Formula & Space group & Theory & Remark & Theoretical VBM–CBM gap [eV] & observed \\
\hline
minrecordite (CaZn(CO₃)₂) & - & HSE06 hybrid DFT & - & 6.21 & - \\
Hf₂Zr₆Pd₃Ag & P4/mmm, #123 & r2SCAN meta-GGA & - & 0.00 & - \\
Ag₃BiTe₄ & P1̄, #2 & HSE06 hybrid DFT & - & 0.23 & - \\
LuRh3C & Pm-3m & r2SCAN+rVV10 & - & 0.00 & - \\
HgZn2Te3 & Cc & G0W0 with spin-orbit coupling & - & 1.30 & - \\
AgGeAsS & R3m, #160 & r2SCAN meta-GGA & - & 0.00 & - \\
Mg₂Mn₃O₈ & C2/m, #12 & r2SCAN meta-GGA & - & 2.30 & - \\
Mg₄Zn₁₂SeS₁₅ & R3m, #160 & r2SCAN meta-GGA & - & 2.86 & - \\
La₃Sb₅O₁₂ & I4̄3m, #217 & HSE06 hybrid DFT & - & 4.35 & - \\
BiAsSe & Pnma & HSE06 with spin-orbit coupling & - & 0.06 & - \\
Zn₃W₂O₉ & P2₁/m, #11 & HSE06 hybrid DFT & - & 5.25 & - \\
Cs2Pt & P63/mmc & r2SCAN meta-GGA & - & 2.04 & - \\
Mg₂ZnWO₆ & R3, #146 & HSE06 hybrid DFT & - & 4.65 & - \\
sodium fluoride & F4̄3m, #216 & r2SCAN meta-GGA & - & 6.26 & NaF (Fm-3m): band gap = 12.0 eV (298 K, approximate value) \\
In₃₁AlO₄₈ & R3, #146 & r2SCANh & - & 2.71 & - \\
Mg3TiNi2 & Fd-3m & r2SCAN meta-GGA & - & 0.00 & - \\
indium digermanate & Fd3̄m, #227 & DD-r2SCANH with spin-orbit coupling & - & 4.08 & In2Ge2O7 (C2/m): band gap = 4.43 eV \\
Lu₃SbO₇ & Cmcm, #63 & r2SCANh & - & 4.52 & - \\
KSn2Se4 & Cm & DD-r2SCANH with spin-orbit coupling & - & 2.50 & - \\
SrNd₂O₄ & Pnma, #62 & HSE06 hybrid DFT & 4f levels left out & 4.76 & - \\
PtAu₂Sn₄ & C2/m, #12 & r2SCAN+rVV10 & - & 0.00 & - \\
NaPd₃S₄ & Pm3̄n, #223 & HSE06 hybrid DFT & - & 0.00 & - \\
SrAg₂GeS₄ & I222, #23 & r2SCAN+rVV10 & - & 0.79 & SrAg2GeS4 (tetragonal): band gap = 1.73 eV \\
Sc₉Mg₃O₂ & P3̄m1, #164 & r2SCAN meta-GGA & - & 0.00 & - \\
Mg₂CdTe₃ & Cc, #9 & DD-r2SCANH with spin-orbit coupling & - & 3.04 & - \\
La2ZnGaC2 & Cm & r2SCAN meta-GGA & - & 0.00 & - \\
CuC₆O₂NH₄ & P2₁/c, #14 & HSE06 hybrid DFT & - & 2.53 & - \\
Ge₅F₁₂ & P2₁/c, #14 & r2SCAN meta-GGA & - & 5.01 & - \\
fluorite calcium difluoride & - & PBE0 & - & 10.13 & band gap = 12.0 eV \\
Co₇Ge₈NbTe₈ & P1, #1 & HSE06 hybrid DFT & - & 0.66 & - \\
HgCd₂Te₂S & Cmc2₁, #36 & HSE06 hybrid DFT & - & 1.18 & - \\
Ca3MgTi8F40 & Cm & PBE0 & - & 7.28 & - \\